{"formula": "ScB4N5", "sg": "I-4, tetragonal", "xc": "GGA-PBEsol", "static dielectric constant κ": 12.6}
{"formula": "CaZn2O3", "sg": "I-4m2, tetragonal", "xc": "GGA-PBEsol", "static dielectric constant κ": 9.0}
{"formula": "LuGaB2O6", "sg": "R-3, rhombohedral", "xc": "GGA-PBEsol", "static dielectric constant κ": 12.2}
{"formula": "ordered In0.2Sc0.8N", "sg": "I4/m, tetragonal", "xc": "GGA-PBEsol", "static dielectric constant κ": 42.9}
{"formula": "ordered Mg0.25Zn0.75O", "sg": "Pm, monoclinic", "case": "+0.75% [001] uniaxial strain", "xc": "GGA-PBEsol", "remark": "doubtful", "static dielectric constant κ": 8.8}
{"formula": "cubic perovskite barium metasilicate", "expt.": "BaSiO3 (P212121): static permittivity 11.1 (polycrystal, 92.4% dense, Hakki-Coleman resonator)", "xc": "GGA-PBEsol", "static dielectric constant κ": 72.4}
{"formula": "Ti4IrRh3As4", "sg": "P-43m", "xc": "GGA-PBEsol", "remark": "doubtful", "static dielectric constant κ": 26.1}
{"formula": "C4H8N10S8", "sg": "P-1, triclinic", "xc": "r²SCAN+D4", "static dielectric constant κ": 6.6}